DFT results

[PBEsol] InAlN₂ [R3m, No. 160]: elastic constant C13 = 89.20 GPa, elastic constant C33 = 344.9 GPa, elastic constant C44 = 61.20 GPa, Poisson's ratio (Hill average) = 0.300, Vickers hardness (empirical estimate) = 11.30 GPa, longitudinal speed of sound in a polycrystal = 6.913 km/s
[HSE06@PBE] InP, uniaxial [110] strain of -2.4%: computed smallest direct gap = 1.266 eV [measured: unstrained InP (cubic (-43m), F-43m): band gap = 1.35 eV]
[GFN1-xTB (tight binding)] InB3N4 [P-43m], +1.5% biaxial strain in the (001) plane: volume = 8.3 Å³ per atom
[MEAM (force field)] hcp Mg [P6₃/mmc, No. 194], at 6 GPa: volume = 20.5 Å³ per atom [measured: Mg (P63/mmc) at ambient pressure: volume = 23.24 Å³/atom (diffraction)]
[PBEsol] ZnTe [F-43m], -2.4% biaxial strain in the (001) plane: bulk modulus = 57 GPa [measured: unstrained ZnTe (F-43m): bulk modulus = 50 GPa]
[r2SCAN] NiAs-type PtBi [P6₃/mmc, No. 194]: volume = 23.0 Å³ per atom [measured: volume = 22.13 Å³/atom (diffraction)]
[GW (G0W0@PBE)] antifluorite Li₂Se, uniaxial [001] strain of +0.8%: computed band gap = 4.38 eV
[PET-OMat-S (machine-learned potential)] PtCuAl₃ [P3m1, No. 156]: volume = 15.7 Å³ per atom
[LAK] B20 PtAl: density of states within about 0.2 eV of the Fermi level = 0.199 states/eV per atom
[PBE] L12 PdCu₃, constrained to the AuCu₃ lattice: computed band gap = 0.00 eV [measured: unstrained PdCu3 (Fm-3m): band gap = 0 eV (a metal, no gap)]
[GLLB-SC] zinc-blende SiGe, -1% biaxial strain parallel to (001): mean electron mass = 0.27 electron masses
[PBEsol] rock-salt LaS [Fm3̄m, No. 225]: electron-phonon coupling constant λ = 0.356, electrons' mean free path at 300 K = 7.990 nm
[r2SCAN] hawleyite (CdS): computed smallest direct gap = 1.516 eV [measured: band gap = 2.42 eV (sphalerite, 298 K)]
[PBEsol] ScInN₂ [R3̄m, No. 166]: computed band gap = 1.86 eV
[WC] layered LiRhO₂ [R3̄m, No. 166]: computed band gap = 1.35 eV
[PBEsol+D3] GaN, -2.25% biaxial strain in (0001), no Poisson relaxation: energy relative to the unstrained cell = 20.63 meV/atom, mean in-plane stress, positive in tension = -12.56 GPa